Computed values

1. Zr5Al4 in P63/mcm: DFT-r2SCAN E_form -0.46 eV per atom [measured: formation enthalpy = -468 kJ/mol, or -0.5389 eV/atom (Knudsen effusion)]
2. Zr3BSe3 in P21/m: DFT-r2SCAN E_form -1.40 eV per atom